DFT results

MnP-type palladium monogermanide, (010) facet, 7.1-Å-thick slab | r²SCAN (remark: doubtful: it includes the strain energy of another functional's geometry) | γ_surf 1.3 J/m²
HfGeTe4 [Cmc21], (110) surface, 3.8 Å film | r²SCAN | computed smallest valence-to-conduction band gap at the same k-point 1.535 eV
B2 TaMo | MACE-MPA-0 (machine-learned potential) | V/N 17 Å3/atom
disilver monofluoride (Ag2F) [P-3m1], (11-20) facet, 4.3-Å-thick slab | r²SCAN (remark: doubtful: it includes the strain energy of another functional's geometry) | γ_surf 0.8 J/m²
RuIrO4 [Cmmm], (010) facet, 9.5-Å-thick slab | r²SCAN | γ_surf 1.6 J/m²
zircon-type scandium(III) phosphate | r²SCAN | V/N 11 Å3/atom [measured: volume = 10.43 Å³/atom (diffraction)]
Bi3SbSeSTe4, two-dimensional structure | LDA | computed max. energy gap near EF 0.820 eV | computed energy separation between the highest filled and lowest empty states 0.820 eV
wurtzite CdSe [P63mc], (10-10) surface, 14.9 Å film | HSE06@PBE | computed bandgap 1.8 eV [measured: bulk CdSe (α, P63mc): band gap = 1.74 eV (298 K)]